Calculated properties

Q: What does PW91 give for La substituting for Zr (site 1 of 2) in HfZr3O8 (P-4m2) (8.33% La)?
A: The calculated largest Eg near the Fermi energy is 4.055 eV and the calculated energy separation between the highest filled and lowest empty states is 0.000 eV.

Q: What does HSEsol give for a Sb atom occupying a Mg lattice site in ilmenite magnesium titanate (site fraction 1/8)?
A: The calculated largest Eg near the Fermi energy is 2.522 eV, the calculated energy separation between the highest filled and lowest empty states is 0.000 eV, the total magnetic moment per cell is 1 μ_B and the largest local spin magnetic moment μ_spin is 0.126 μ_B.
As measured, undoped MgTiO3 (geikielite, R-3) has a band gap of 3.7 eV.

Q: What does HSE06@PBE give for LiC (Immm)?
A: The calculated largest Eg near the Fermi energy is 4.634 eV and the calculated energy separation between the highest filled and lowest empty states is 4.634 eV.

Q: What does PBEsol+D3(BJ) give for a Br atom occupying a Cl lattice site (next to 4 Bi, 4 Cl, 4 F and 1 Na) in NaBiF2Cl2 (P4mm) (site fraction 1/8)?
A: The calculated largest Eg near the Fermi energy is 2.360 eV and the calculated energy separation between the highest filled and lowest empty states is 2.360 eV.

Q: What does GFN1-xTB (tight binding) give for GeSi5 (Imm2)?
A: The calculated largest Eg near the Fermi energy is 0.432 eV and the calculated energy separation between the highest filled and lowest empty states is 0.432 eV.

Q: What does DFT-r2SCAN give for Ge7SeTe6 (R3)?
A: The calculated largest Eg near the Fermi energy is 0.608 eV and the calculated energy separation between the highest filled and lowest empty states is 0.608 eV.

Task: estimate the r2SCAN+D3(BJ) result for Te substituting for I (site 3 of 6) in CuI (P3m1) (16.7% Te).
Answer: calculated largest Eg near the Fermi energy 1.227 eV and calculated energy separation between the highest filled and lowest empty states 0.000 eV
In experiments on undoped CuI (F-43m), the band gap is 3.12 eV.

Q: What does HSE06+D3(BJ)-ATM give for theta-Al2O3 (C2/m)?
A: The calculated largest Eg near the Fermi energy is 6.273 eV and the calculated energy separation between the highest filled and lowest empty states is 6.273 eV.
Experimentally, it has a band gap of 7.4 eV (θ).